Computed values

Task: estimate the HISS result for In₅N₂P₃ in Cm, monoclinic.
Answer: calculated lowest direct band-gap energy E_dir 0.423 eV

Q: What does HSE give for Li₄SSe in P4/mmm, tetragonal?
A: The calculated lowest direct band-gap energy E_dir is 4.009 eV.

Task: estimate the GGA-PBEsol result for the (100) surface of Sr2ScO3Cl in P4/nmm (4.1 Å film).
Answer: calculated lowest direct band-gap energy E_dir 3.671 eV

Q: What does GGA-PBEsol give for the (001) surface of Ba₃Si₂As₄ in C2/c, monoclinic (6.5 Å thick film) (remark: doubtful: this method may have relaxed the cell to another structure than the given one)?
A: The calculated lowest direct band-gap energy E_dir is 0.507 eV.

Q: What does r²SCAN give for the (112̄0) surface of MgZn₃Se₃Te in P3m1, trigonal (8.2 Å thick film)?
A: The calculated lowest direct band-gap energy E_dir is 2.470 eV.

Task: estimate the HISS+SOC result for the (001) surface of In₂HfO₅ in Cmcm, orthorhombic (10.7 Å thick film).
Answer: calculated lowest direct band-gap energy E_dir 4.431 eV

Q: What does HISS give for a sheet of Hf3ZrS2Se6 in Pm (1 layer)?
A: The calculated lowest direct band-gap energy E_dir is 1.709 eV and the directional harmonic mean hole mass ⟨1/mh*⟩⁻¹ is 0.213 m_e.

Q: What does WC give for RhPSe in P213?
A: The calculated lowest direct band-gap energy E_dir is 1.407 eV.

Q: What does HSE give for the (001) surface of ScGa₂AlO₆ in C2/c, monoclinic (10.3 Å thick film)?
A: The calculated lowest direct band-gap energy E_dir is 4.386 eV.

Task: estimate the SG4 result for Ag₂GeS₂Te in Imm2, orthorhombic (remark: doubtful: the gap is so narrow that the bands may be crossed or inverted).
Answer: calculated lowest direct band-gap energy E_dir 0.083 eV

Q: What does GLLB-SC give for the (110) surface of SrHN in I4mm (10.6 Å film)?
A: The calculated lowest direct band-gap energy E_dir is 4.126 eV.

Task: estimate the HSE06+D3 result for a sheet of WMoS2Se2 in C2/m (1 layer).
Answer: calculated lowest direct band-gap energy E_dir 2.206 eV
As measured, WMoS2Se2 (alloy, P63/mmc) has an optical gap of 1.74 eV (nanostructure, UV-Vis absorbance).

Q: What does HSE give for the (112̄0) surface of MgCd₂ZnSe₄ in P3m1, trigonal (10.5 Å thick film)?
A: The calculated lowest direct band-gap energy E_dir is 2.636 eV.

Task: estimate the HSE result for the (110) surface of NaBaHgBi in F4̄3m, cubic (14.1 Å thick film).
Answer: calculated lowest direct band-gap energy E_dir 0.843 eV

Task: estimate the WC result for tristrontium dibismuthide in P3̄m1, trigonal.
Answer: calculated lowest direct band-gap energy E_dir 0.191 eV

Task: estimate the r2SCAN+D3(BJ)-ATM result for the (110) surface of Ba₂Ir₃O₈ in C2/m, monoclinic (11.1 Å thick film) (remark: doubtful: the gap is so narrow that the bands may be crossed or inverted).
Answer: calculated lowest direct band-gap energy E_dir 0.133 eV

Q: What does N12-SX give for the (112̄0) surface of LaTlSSe in R3m, rhombohedral (6.4 Å thick film)?
A: The calculated lowest direct band-gap energy E_dir is 2.239 eV.

Task: estimate the vdW-DF2 result for the (110) surface of Cs₂RbScF₆ in Fm3̄m, cubic (13.2 Å thick film).
Answer: calculated lowest direct band-gap energy E_dir 5.100 eV

Q: What does GW (G0W0 from r2SCAN) give for rhombohedral tungsten disulfide?
A: The calculated lowest direct band-gap energy E_dir is 2.432 eV.
When WS2 (R3m) is measured, the smallest direct gap is 2.06 eV (3R, 77 K, A exciton transition energy, exciton binding not added).

Task: estimate the HSEsol result for the (010) surface of Pb₂SeTe in Pmn2₁, orthorhombic (12.6 Å thick film) (remark: doubtful: the cells may differ in a second way, such as a distortion that only some of them made, so their differences needn't come from the stated change).
Answer: calculated lowest direct band-gap energy E_dir 1.115 eV
Experiment gives bulk PbSe0.5Te0.5 (alloy, Fm-3m) a band gap of 0.3 eV (300 K, optical gap).

Task: estimate the GGA-PBEsol result for PbSn₂Te₃ in Immm, orthorhombic (remark: doubtful: the gap is so narrow that the bands may be crossed or inverted).
Answer: calculated lowest direct band-gap energy E_dir 0.039 eV

Task: estimate the HISS+SOC result for the (112̄0) surface of BaTlAs in P3m1, trigonal (9.2 Å thick film).
Answer: calculated lowest direct band-gap energy E_dir 1.153 eV

Q: What does rVV10 give for a 2D form of In₆TeS₂Se₃ in Cm, monoclinic (2-layer-thick film)?
A: The calculated lowest direct band-gap energy E_dir is 0.856 eV.

Q: What does HSE give for lithium orthoniobate in I4/mmm, tetragonal?
A: The calculated lowest direct band-gap energy E_dir is 2.733 eV.

Task: estimate the vdW-DF3-opt2 result for the (001) surface of YSeO3F in P21/c (10.6 Å film).
Answer: calculated lowest direct band-gap energy E_dir 4.024 eV

Task: estimate the HISS+SOC result for the (100) surface of CsNaHgTe₂ in I4̄m2, tetragonal (9.5 Å thick film).
Answer: calculated lowest direct band-gap energy E_dir 1.582 eV

Task: estimate the HSE result for the (110) surface of Ga₂Si₂O₇ in C2/m, monoclinic (9.7 Å thick film).
Answer: calculated lowest direct band-gap energy E_dir 5.143 eV

Q: What does HSE give for the (001) surface of RaAg2SiSe4 in I222 (8.4 Å film)?
A: The calculated lowest direct band-gap energy E_dir is 2.578 eV.

Q: What does r2SCAN+rVV10 give for PdPbF6 in R-3m?
A: The calculated lowest direct band-gap energy E_dir is 2.198 eV.

Task: estimate the HSEsol result for the (110) surface of B2CS in I-42d (10.2 Å film).
Answer: calculated lowest direct band-gap energy E_dir 1.935 eV

Task: estimate the HSE result for Zn2SiF8 in C2/m.
Answer: calculated lowest direct band-gap energy E_dir 7.646 eV

Q: What does HSEsol give for the (100) surface of Ba₂MgBi₂ in Cmc2₁, orthorhombic (7.5 Å thick film)?
A: The calculated lowest direct band-gap energy E_dir is 0.528 eV.